formula; space group; system; theory; remark; result; experiment
FFeO; Pmn2_1, no. 31; -; r2SCAN meta-GGA; -; largest on-site spin moment 3.941 μ_B; FFeO (tetragonal, P42/mnm): ordered moment 4.8 μB (for Fe, neutron diffraction)
GaInS3; Cm, no. 8; substitutional titanium impurity at the gallium site (Ti_{Ga}), 25% Ti substitution; r2SCAN meta-GGA; -; "computed widest band gap in the vicinity of the Fermi level 0.732 eV; computed HOMO-LUMO energy gap ΔEHL 0.387 eV"; undoped GaInS3 (P61): band gap 2.73 eV (imaging spectroscopic ellipsometry)
perovskite GeMgO3; Pnma, no. 62; (001)-oriented surface, 5.0-Å-thick slab; r2SCAN meta-GGA; -; computed band-gap energy 2.84 eV; bulk GeMgO3 (Pbca): optical gap 5.68 eV (polycrystal, 295 K, diffuse reflectance)
Al2GaIn5P8; Amm2, no. 38; -; DFT (PBE); -; average electron effective mass 0.10 m_0; -
TiSSe; P3m1; sheet, 1 layer; PET-OMAD-S (machine-learned potential); doubtful: it includes the strain energy of another functional's geometry; ΔEf -1.24 eV per atom; -
Hg2SSe; P3m1, no. 156; -; PET-MAD-S 1.6 (machine-learned potential); -; average volume per atom 28.0 Å^3/atom; -
AsNb2P; Pc, no. 7; (010)-oriented surface, 14.5-Å-thick slab; DFT (PBEsol); doubtful: the gap is so narrow that the bands may be crossed or inverted; computed band-gap energy 0.07 eV; -
SSe3W2; P3m1, no. 156; substitutional niobium impurity at the tungsten site (Nb_{W}) (next to 3 S and 3 Se), 1 out of 8; r2SCAN+D3(BJ); -; "a 3.291 Å; c-axis lattice parameter 12.74 Å; doped-site bond distance d_avg, averaged over the 6 nearest neighbours 2.507 Å; relative change in volume per atom 0.496 %"; -
AsBInP; P3m1, no. 156; (11-20)-oriented surface, 7.4-Å-thick slab; DFT (PBEsol); -; electron affinity 4.19 eV; -
α-O2Pt; P6_3mc, no. 186; -; PBE0@PBE; -; computed band-gap energy 3.59 eV; O2Pt (P-3m1): band gap 1.8 eV (nanostructure, quoted from Jin et al.)
O2Si; -; (001)-oriented slab, with a thickness of about 8 Å; DFT (PBEsol); -; ionization potential (IP) 6.85 eV; -
N3TiZr2; Immm, no. 71; (001)-oriented surface, 18.9-Å-thick slab; MACE-MPA-0 (machine-learned potential); -; surface energy per unit area 2.30 J/m2; -